γ-molybdenum monocarbide in P-6m2, #187, biaxial ε_∥ = -0.75%, (0001) plane by r2SCAN => lattice parameter a 2.889 Å, lattice parameter c 2.826 Å, ρ 8.778 g/cm^3, avg. NN distance r_NN 2.186 Å, minimum first-shell distance around Mo 2.186 Å, longest Mo bond length in the first coordination shell 2.186 Å [observed: unstrained MoC (γ, hexagonal, P-6m2): a = 2.898, c = 2.809 Å (possibly oxygen-stabilised), density = 8.7 g/cm³]
niobium arsenide in I41md, #109, at the lattice parameters of NbP by SevenNet-l3i5 (machine-learned potential) => C44 75.19 GPa, Poisson's ratio (Voigt–Reuss–Hill average) 0.369, longitudinal sound velocity v_l (polycrystalline) 6.745 km/s, v_t (polycrystal) 3.073 km/s, θ_D from elastic constants 408.2 K [observed: unstrained NbAs (Weyl semimetal phase, I41md): Debye temperature = 450 K (single crystal, calorimetric, thermal relaxation calorimetry)]
Cr5Co in Cmmm by PET-OMat-S (machine-learned potential) => volume 11 Å³/atom
CoCuAl in I4mm, -1.5% uniaxial strain along [100] by PBEsol => density of states within about 0.2 eV of the Fermi energy 0.534 states/eV per atom, average band velocity magnitude at E_F 3.575 10⁵ m/s
C4H7BrINSe2 in Cc, #9, at the lattice parameters of C4H7BrINS2 by r2SCAN => conduction-band effective mass 7.89 m_e
carbon dioxide in Pnma, #62 by r2SCAN+rVV10 => conduction-band effective mass 0.73 m_e
mercury magnesium telluride (HgMg4Te5) in R3m, #160 by PET-MAD-S 1.6 (machine-learned potential) => lowest zone-center optical phonon frequency (negative if imaginary) 18.17 1/cm
RuAl2B2 in P4/mbm by PBEsol => C33 380.4 GPa, C44 71.81 GPa, Poisson's ratio (Voigt–Reuss–Hill average) 0.267, longitudinal sound velocity v_l (polycrystalline) 8.157 km/s, v_t (polycrystal) 4.597 km/s, θ_D from elastic constants 700.6 K
C2H2N2O in Pnma, #62, under an applied pressure of 1 GPa by r2SCAN+D3(BJ) (remark: doubtful: it relaxed to a cell whose proportions differ from the given one's by over 8%) => volume 10 Å³/atom
LaKSeTe in R3m by PBEsol => directionally averaged hole effective mass (harmonic mean) 0.554 m_e
C12H14N2O2Se4 in P21/c, #14 by HSE06+D3 => avg. 1NN shell distance (Se site) 1.843 Å
bcc gold by LDA => density of states within about 0.2 eV of the Fermi energy 0.268 states/eV per atom, average band velocity magnitude at E_F 14.48 10⁵ m/s
C14H8Se2 in Pbca, at 2 GPa by r2SCAN+rVV10 => directionally averaged hole effective mass (harmonic mean) 1.106 m_e
Fr9SbAs2 in Immm, #71 by HSE06 => volume 50 Å³/atom
Pb2Ti4O9F2 in C2/m, -2% biaxial strain in the (010) plane by r2SCAN => directionally averaged hole effective mass (harmonic mean) 1.628 m_e, E(ε) − E(0) 6.878 meV per atom, mean in-plane stress σ_∥ (positive = tensile) -4.167 GPa
Cr5W2 in I4/mmm by PBEsol => volume 13 Å³/atom